Q: What does HSEsol give for the (100) surface of MgZn4Se5 (I-4) (4.5 Å film)?
A: The calculated E_gap is 2.97 eV.

Task: estimate the DFT (LDA) result for Ge-site As (As_Ge) (9-fold site) in Sc3Ni4Ge4 (Immm, #71) (site fraction 1/12).
Answer: D(E) averaged from about 0.4 eV below to about 0.4 eV above EF 0.553 states/eV per atom

Q: What does DFT-HSE06 give for CaNbB4 (P6/mmm) (remark: doubtful: it includes the strain energy of another functional's geometry)?
A: The formation energy from the elements is -0.56 eV atom⁻¹.

Task: estimate the MGGAC result for As substituting for O in a sheet of GeO (12.5% As) (remark: doubtful).
Answer: E_vac − EF 5.27 eV

Q: What does DFT-r2SCAN give for the (001) surface of K2RuBr6 (C2/m, #12) (11.8 Å slab)?
A: The electron affinity χ is 5.45 eV.

Task: estimate the PET-MAD-S 1.6 (machine-learned potential) result for the (100) surface of BaTiRhP2 (I-4m2, #119) (3.9 Å slab).
Answer: surface energy 1.23 J m-2

Q: What does vdW-DF2 give for Zn-site Zr (Zr_Zn) in zinc telluride (ZnTe) (P6422, #181) (site fraction 1/12) (remark: doubtful: the moment doesn't fit the electron count, so bands are partly filled on this k-mesh)?
A: The cell spin magnetic moment is 1.21 μB and the maximum local spin moment is 0.610 μB.

Q: What does DFT-PBEsol give for InSbTe4 (C2/m, #12)?
A: The wavenumber of the lowest-lying optical phonon at the Brillouin zone centre (negative if imaginary) is 38.76 cm-1.

Task: estimate the DFT-r2SCAN result for a neutral S monovacancy (V_S) (next to 1 Hg and 5 Mg) in ordered Mg0.75Hg0.25S (Cmmm, #65) (32-atom simulation cell).
Answer: mean radial displacement of the defect's first coordination shell (positive outward) -0.111 Å and maximum atomic displacement in the host lattice 1.477 Å

Task: estimate the DFT (LDA) result for the (111) surface of Ni3Sb (Pm-3m, #221) (6.4 Å slab) (remark: doubtful: the average over energy may be far from the value at the Fermi level itself, and can even change the other way).
Answer: D(E) averaged from about 0.2 eV below to about 0.2 eV above EF 0.763 states/eV per atom

Task: estimate the DFT-r2SCAN result for a neutral Te monovacancy (V_Te) in HfSeTe (C2/m, #12) (36-atom simulation cell).
Answer: D(E) averaged from about 0.4 eV below to about 0.4 eV above EF 0.317 states/eV per atom

Q: What does DFT-PBEsol give for Ga-site Zn (Zn_Ga) in V2Ni9Ga (P4/mmm, #123) (site fraction 1/4)?
A: The cell length a is 3.511 Å, the c lattice constant is 10.53 Å, the ⟨dNN⟩ (dopant site, 12-fold coordination) is 2.511 Å and the volume change per atom is -0.121 %.

Task: estimate the DFT-r2SCAN result for neutral antisite Ca on the Sb sublattice (Ca_Sb) in Ca2BiSbO6 (R3, #146) (40-atom simulation cell).
Answer: calculated maximum bandgap in the neighbourhood of the Fermi energy 1.697 eV and calculated energy gap between occupied and unoccupied states 0.444 eV

Q: What does r²SCAN+D3(BJ)-ATM give for neutral antisite Cu on the Li sublattice (Cu_Li) in Li2Cu2TeO6 (C2/m, #12) (33-atom simulation cell)?
A: The cell spin magnetic moment is 0.000 μB and the maximum local spin moment is 0.651 μB.

Task: estimate the HSE12 result for Si-site Ru (Ru_Si) in K2NiF4-type dicalcium silicate (site fraction 1/5).
Answer: calculated energy gap between occupied and unoccupied states 2.628 eV, cell spin magnetic moment 2 μB and maximum local spin moment 1.254 μB

Task: estimate the HSE12 result for ordered YAs0.2Sb0.8 (I4/mmm, #139).
Answer: D(E) averaged from about 0.2 eV below to about 0.2 eV above EF 0.058 states/eV per atom

Task: estimate the DFT-r2SCAN result for a neutral interstitial He atom (He_i) in stillwellite-type strontium borophosphate (24-site supercell, all Δμ = 0 relative to the elemental phases).
Answer: formation energy E_f 0.91 eV

Q: What does DFT-r2SCAN give for the (11-20) surface of NbCuSe2 (P63mc, #186) (3.5 Å slab)?
A: The D(E) averaged from about 0.2 eV below to about 0.2 eV above EF is 0.854 states/eV per atom.

Task: estimate the optB88-vdW result for the (110) surface of Ti2W (I4/mmm, #139) (13.5 Å slab) (remark: doubtful: it includes the strain energy of another functional's geometry).
Answer: surface energy 2.21 J m-2

Task: estimate the r²SCAN+D3(BJ) result for At-site Te (Te_At) in BiSAt (P21/m, #11) (site fraction 1/8).
Answer: cell length a 7.009 Å, lattice parameter b 4.176 Å, c lattice constant 7.329 Å, ⟨dNN⟩ (dopant site, 3-fold coordination) 3.127 Å and volume change per atom -2.497 %

Q: What does r²SCAN+rVV10 give for Ti6Al3C2N (P6322, #182) (remark: doubtful: it includes the strain energy of another functional's geometry)?
A: The formation energy referenced to the P63/mmc phases of Ti2AlN and Ti2AlC is -12.36 meV atom⁻¹.

Task: estimate the DFT-r2SCAN result for a neutral C interstitial in Si15C (Cmm2) (32-atom cell, Si-rich).
Answer: formation energy E_f 1.42 eV

Q: What does DFT-r2SCAN give for BaZrP2 (R-3m, #166)?
A: The cell length a is 3.993 Å and the c lattice constant is 21.73 Å.

Task: estimate the DFT-HSE06 result for the (11-20) surface of LuTlPo2 (R-3m, #166) (6.6 Å slab).
Answer: electron affinity χ 3.43 eV

Task: estimate the DFT-PBEsol result for Ca substituting for Y in Mg3Y2Cu (R-3m) (1 in 8).
Answer: substitution energy 0.06 eV

Q: What does DFT-HSE06 give for NbVInC (P-3m1, #164)?
A: The D(E) averaged from about 0.4 eV below to about 0.4 eV above EF is 0.408 states/eV per atom, the GH is 110.0 GPa, the modulus of elasticity (Hill average) is 269.7 GPa, the elastic constant C11 is 311.4 GPa, the elastic constant C12 is 87.25 GPa and the elastic constant C13 is 97.08 GPa.

Q: What does DFT-HSE06 give for a neutral interstitial O atom (O_i) in Ca2Ag3Ga4Al (P-4m2, #115) (30-site supercell, all Δμ = 0 relative to the elemental phases) (remark: doubtful: it includes the strain energy of another functional's geometry)?
A: The formation energy E_f is -2.90 eV.

Q: What does DFT (LDA) give for NiPdAl2 (P21)?
A: The D(E) averaged from about 0.4 eV below to about 0.4 eV above EF is 0.338 states/eV per atom.

Q: What does DFT-r2SCAN give for Sr-site Ba (Ba_Sr) in SrRuCoAs2 (I-4m2, #119) (site fraction 1/5)?
A: The substitution energy is -0.05 eV.

Q: What does r²SCAN+rVV10 give for hafnium germanate (HfGeO4) (P21212, #18)?
A: The CBM effective mass is 0.46 m₀.

Experiment gives UAsTe (I4/mmm) a saturation moment per atom of 0.43 μB (magnetization).
Q: What does PBEsol+SOC give for UAsTe (P4/nmm, #129)?
A: The net magnetization is 0.60 Bohr magnetons per atom.

Task: estimate the HSE03 result for the (110) surface of Na2Tl3Br5 (C2/m, #12) (8.4 Å slab).
Answer: calculated minimum direct band gap 3.726 eV